We ran PET-MAD on orthorhombic Mo₂BC(010) [Cmcm] and found that its non-dissociative N₂ adsorption energy for structures optimised and evaluated with a machine-learning interatomic potential is -0.47 eV.
When NaGeI3 [R3c] is calculated with r²SCAN+rVV10, the D_calc is 4.36 g cm⁻³, the energy relative to the most stable decomposition products is 42 meV per atom and the atomization energy per atom is 2.64 eV atom⁻¹.
When the (100) surface of AlTaO4 [I41md] is calculated with r²SCAN, the surface energy per unit area is 1.06 J/m2.
We ran r²SCAN on K2VO2(PO4) [Cc] and found that its computed bandgap energy is 3.58 eV.
We ran VASP (PBE, half hole) on the NC–Si(O)(O)–CH₂–Si–OH surface dimer (strain ε = +0.5%) and found that its core-level shift (CLS) of O 1s is -0.10 eV and its right-atom Si 2p BE shift is 1.22 eV.
When rhombohedral CaPb(BO₃)₂ [R3̄] is calculated with r²SCAN+rVV10, the ΔEf is -2.40 eV atom⁻¹.
When AlSb, doped with 10^19.15 cm⁻³ Zn, grown at 700 °C with anion share 0.8 is calculated with VASP (PBEsol with hybrid band edges), the log₁₀ of the hole density in cm⁻³ is 19.15, the acceptor ionization energy is 0.0335 eV and the dopant supersaturation is -0.233 eV.
When Si: silicon with 3 B, 1 N and 1 H added, and 3 Si removed, in charge state −2, structure 9aa14a is calculated with our DFT code (PBEsol), the E − E_initial is -1.63 eV.
When La2MgO4 [I4/mmm] is calculated with r²SCAN, the ΔEf is -3.44 eV atom⁻¹.
When rock-salt YN [Fm3̄m] is calculated with r²SCAN, the magnetic moment per atom is 0.00 μB per atom.
We ran r²SCAN on hexagonal NaTaO₂ (sodium tantalum oxide) [P6₃/mmc] and found that its average volume per atom is 10.8 Å3/atom.
When rhombohedral BaCaTi₂O₆ (barium calcium titanium oxide) [R3m] is calculated with r²SCAN, the average volume per atom is 12.3 Å3/atom.
We ran DD-r²SCANH with spin-orbit coupling on Tl3VSe4 [I-43m] and found that its energy by which the lowest direct gap exceeds the band gap with the DD-r2SCANH functional is 0.00 eV.
We ran r²SCAN on cubic La-Rh-Be compound LaRh₃Be [Pm3̄m] and found that its D_calc is 9.45 g cm⁻³, its energy relative to the most stable decomposition products is 151 meV per atom, its atomization energy per atom is 5.35 eV atom⁻¹ and its DOS at EF is 0.88 per eV per atom.
When orthorhombic Li-Ba-Pt compound LiBa₂Pt₂(001) [Immm] is calculated with GGA-PBE, the work function is 2.11 eV.
When hexagonal Ca₅Sb₃F [P6₃/mcm] is calculated with r²SCAN, the magnetic moment per atom is 0.00 μB per atom.
When hexagonal Y₆Ag₄Hg₃O₁₄ (yttrium silver mercury oxide) [P6₃/m] is calculated with r²SCAN, the magnetic moment per atom is 0.00 μB per atom.
When Ni3Ge with 5% Si for Ge is calculated with our DFT code (PBE), the APB energy on the glide plane is 510 mJ/m², the cross-slip plane antiphase boundary energy is 543 mJ/m² and the solute-induced change in lattice parameter is -0.386 %.
We ran r²SCAN on matlockite-type PbIF and found that its electron band mass is 0.38 m0.
When Ba2CoWO6 (Fm-3m) is measured, the saturation moment per atom is 0.21 μB (in a saturating field, 1.6 K, pulsed-field magnetization). When double perovskite Ba₂CoWO₆ is calculated with r²SCAN+U, the magnetic moment per atom is 0.00 μB per atom.
We ran DD-r²SCANH on monoclinic Be₄Al₅B₁₁O₂₈ [P2] and found that its energy by which the lowest direct gap exceeds the band gap with the DD-r2SCANH functional is 0.00 eV.
We ran VASP (PBEsol with hybrid band edges) on CuGaSe₂–CuInSe₂ alloy (50% CuInSe₂) doped with Zn to 10^15.7 cm⁻³ and grown at 450 °C at anion share 1 and copper share 1 and found that its log₁₀ of the hole density in cm⁻³ is 16.92, its log10 of the compensating charge density in cm⁻³ is 19.53 and its dopant supersaturation is -0.846 eV.
We ran r²SCAN on Zn2ZrTiN4 [Pm] and found that its magnetic moment per atom is 0.00 μB per atom.
Experiment gives Lu (P63/mmc) a work function of 3.14 eV (thermionic). When hcp Lu(101̄1) is calculated with GGA-PBE, the work function is 3.26 eV.